[revPBE0] ordered AlP0.5Sb0.5 (P3m1), under uniaxial strain of +3% in the [11-20] direction, other dimensions fixed: calculated smallest direct gap = 1.422 eV
[PBEsol] Ca2PCl (R-3m): elastic constant C13 = 21.90 GPa, elastic constant C33 = 56.12 GPa, elastic constant C44 = 21.07 GPa, Poisson's ratio (Hill average) = 0.248, longitudinal speed of sound in a polycrystal = 5.337 km/s, transverse speed of sound in a polycrystal = 3.090 km/s
[r2SCAN+D3(BJ)] ZrSe3 (P21/m), +2% uniaxial deformation along [010] (remark: without LO-TO splitting): highest zone-center phonon = 303 cm-1 [experiment: unstrained ZrSe3 (ZrSe3 type, P21/m): highest zone-centre phonon = 302 cm⁻¹ (Ag mode, Se-Se pair stretch, Raman)]
[PBEsol] AuInPd2 (P4mm) (remark: doubtful): mean Fermi velocity = 7.347 10⁵ m/s
[LDA] SrAuSn (P4/nmm): volume = 26.6 Å³/atom [experiment: SrAuSn (Pnma): volume = 25.91 Å³/atom (diffraction)]
[PBEsol] ordered Hf0.5Zr0.5O2 (P-4m2), shear strain of +4.5% between the [001] and [110] directions (remark: doubtful: two programs disagree under PBEsol): mean lattice thermal conductivity at 300 K = 3.660 W/(m K), lattice thermal conductivity across the c axis at 300 K = 3.908 W/(m K), mean lattice thermal conductivity at 300 K with a single isotope of each element = 3.664 W/(m K)
[revTPSS] Zn2N (Pnnm): density of states within about 0.2 eV of the Fermi level = 0.382 states/eV per atom
[PBEsol] Ta2TiMo9 (Immm): longitudinal speed of sound in a polycrystal = 5.893 km/s, transverse speed of sound in a polycrystal = 3.017 km/s, elastic Debye temperature = 402.6 K